First-principles data

With PBE, we obtain for the (11-20) surface of LiYGa4 (P-6m2) (8.7 Å film) an electron work function of 4.19 eV.
Calculations on a (001)-oriented film of NiCu₄ (about 11 Å thick ({311} on the underlying cubic axes), with Fe for the outermost Cu) with WC yield an electron work function of 4.09 eV.
Calculations on a (0001)-oriented film of Ni₂In₃ (about 10 Å thick, with Au for the outermost In) with PBE yield an electron work function of 4.63 eV.
Calculations on hcp Co (101̄0) (P6₃/mmc, no. 194) (8.6 Å film) with PBEsol yield an electron work function of 3.84 eV. In experiments on Co (P63/mmc), the work function is 5 eV (approximate mid-value of reported values).
With PBE, we obtain for NbP (110) (I4₁md, no. 109) (10.6 Å film) an electron work function of 3.95 eV.
With PBE, we obtain for ordered Zr₀.₅Ti₀.₅Si₂ (010) (Amm2, no. 38) (5.4 Å film) an electron work function of 4.39 eV.
Calculations on a (110) film of NiZn (about 12 Å thick, with Li for the outermost Zn) with PBE yield an electron work function of 3.77 eV.
Calculations on substitutional As on the Te site (3-fold site) in a sheet of GeIn₂Te₄ (1 in 16) with PBEsol (remark: doubtful) yield an electron work function of 5.14 eV.
Calculations on NaFeAs (100) (P4/nmm, no. 129) (9.7 Å film) with r2SCAN (remark: doubtful) yield an electron work function of 3.33 eV. Experimentally, NaFeAs (P4/nmm) has a work function of 2.45 eV (on the (001) face, by laser photoemission, on a cleaved crystal).
With PBE, we obtain for epsilon-Cu₃Sn (100) (Pmmn, no. 59) (6.4 Å film) an electron work function of 4.69 eV.
With BLYP, we obtain for a (110)-oriented film of CoSi₂ (about 8 Å thick) an electron work function of 4.47 eV.
With r2SCAN, we obtain for Ta₂W₂Mo₃ (110) (C2/m, no. 12) (13.1 Å film) an electron work function of 4.49 eV.